Computed values

| compound | space group | case | functional | remark | result | lab value |
|---|---|---|---|---|---|---|
| RuPd₂NiGe₂ | P4̄m2 | +1.5% uniaxial deformation along [001] | PET-OMat-S (machine-learned potential) | - | volume 14.7 Å³/atom | - |
| Rb₂CdF₂I₂ | I4/mmm | - | r²SCAN | - | volume 28.8 Å³/atom | - |
| Ti₃WCN₃ | P4/mmm | - | mBEEF | - | energy of formation -1.19 eV/atom | - |
| TiTaNbRu₃ | P4mm | - | HSE | - | calculated band gap 0.00 eV | - |
| Pb₂ZnSe₃ | Cc | with the lattice vectors of Cd₂ZnSe₃ | HSE | without LO-TO splitting | top optical phonon 262 cm-1 | - |
| YCo2Ge2 | I4/mmm | -3% biaxial strain in the (001) plane | BEEF-vdW | without LO-TO splitting | top optical phonon 317 cm-1 | - |
| NbS2 | R-3m | - | HSE06+D3(BJ) | without LO-TO splitting | top optical phonon 433 cm-1 | NbS2 (3-layer polytype, R3m): highest zone-centre phonon = 450 cm⁻¹ (Raman spectroscopy) |
| Ti6Nb4CoPd | I4/mmm | +0.5% biaxial strain in the (110) plane | GGA-PBEsol | - | strain normal to the (110) plane -0.721 % | - |
| SrCd₃O₄ | Pm3̄m | - | HSE | - | lowest optical phonon at the zone centre (negative if imaginary) 96.96 cm⁻¹ | - |
| Ba₂PI | R3̄m | - | PET-OMat-S (machine-learned potential) | - | elastic constant C44 13.18 GPa; Poisson's ratio (Hill average) 0.269; longitudinal speed of sound in a polycrystal 3.070 km/s; transverse speed of sound in a polycrystal 1.726 km/s; elastic Debye temperature 165.2 K | - |
| Hf₃S₂Se₃Te | P3m1 | - | DFT-LDA | - | volume 23.0 Å³/atom | - |
| stannite CZGSe | I4̄2m | shear strain of +5.4% between the [001] and [100] directions | CHGNet 0.3.0+D3(BJ) (machine-learned potential) | - | lowest optical phonon at the zone centre (negative if imaginary) 29.10 cm⁻¹ | - |
| Cs6OTe2 | P-3m1 | - | GGA-PBEsol | - | elastic constant C33 23.05 GPa; elastic constant C44 5.69 GPa; Poisson's ratio (Hill average) 0.275; longitudinal speed of sound in a polycrystal 2.256 km/s; transverse speed of sound in a polycrystal 1.257 km/s; elastic Debye temperature 120.9 K | - |
| Au2Ag3 | R-3m | - | DFT-LDA | - | density of states within about 0.2 eV of the Fermi level 0.270 states/eV per atom | - |
| Co2N | Pnnm | +2.4% biaxial strain in the (001) plane, other dimensions held | GGA-PBEsol | - | lowest optical phonon at the zone centre (negative if imaginary) 92.05 cm⁻¹ | - |
| SrNiAuZn₂ | Cmcm | - | GGA-PBEsol | - | energy of formation -0.32 eV/atom | - |